First-principles data

| compound | space group | case | method | calculated energy gap [eV] | experimental value |
|---|---|---|---|---|---|
| SrMg5Sn2O | Cm | - | HSE | 0.00 | - |
| Ti5VSn2O2 | Amm2 | - | rMS-RPBEl | 0.00 | - |
| CuAuSn | R-3m | - | SOGGA11 | 0.00 | - |
| Cu2Ag6In | Immm | - | SOGGA | 0.00 | - |
| C2H6Br2SSe | P2_1/c | pressure: 1.5 GPa | r²SCAN+D3(BJ) | 2.53 | - |
| ordered Cs0.5K1.5S | I-42d | - | HSE | 3.03 | - |
| ordered Mg0.5Cd0.25Zn0.25O | P3m1 | (0001) biaxial strain, ε_∥ = +2.4%, ε_⊥ = 0 | HISS | 3.02 | - |
| Sn2SiSe3S | Cc | - | GLLB-SC | 2.20 | - |
| PbS2 | P2_1/c | - | rVV10 | 0.91 | - |
| SrCa2In4O9 | R32 | - | GW (G0W0@PBE) | 2.86 | - |
| Hf2CoPd3Ge3 | Amm2 | - | HSE | 0.00 | - |
| Ag2ZnSnS4 | P-42m | ordered P-42m structure with 33% unlike-atom pairs | HSE | 0.00 | - |
| C6H10N2O4 | Ibam | at 1.5 GPa | r²SCAN+D3(BJ) | 1.59 | - |
| Pb3HgTe4 | P4/mmm | - | HSE | 0.00 | - |
| SrPdCl6 | R-3 | - | HSE | 2.62 | - |
| hcp Cu | - | biaxially strained by +4.5% in the (0001) plane | HSE | 0.00 | unstrained Cu (Fm-3m): band gap 0 eV (a metal, no gap) |
| InVO4-V | - | biaxially strained by +0.8% in the (001) plane | GLLB-SC | 3.06 | - |
| Tl3SeO4F | I4/mcm | keeping the K3SeO4F lattice | HSE06@PBE | 3.76 | - |
| WS2 | P-6m2 | pressure: 1.5 GPa | LDA+SOC | 1.05 | WS2 (P-6m2): optical gap 2.0 eV (film, 1 layer, photoluminescence) |
| Y3Sc2GaN6 | Pmm2 | - | TPSSh | 1.00 | - |
| Mn4FeCoAl6 | Amm2 | - | HSE | 0.00 | - |
| Ag2ZnSiSe2Te2 | C2 | +2% uniaxial strain along [100] | HSE | 1.20 | - |
| Cs2PtSb2 | Cmcm | - | TASK | 1.33 | - |
| YGe3 | Cmcm | biaxially strained by +1% in the (100) plane | HSE | 0.00 | - |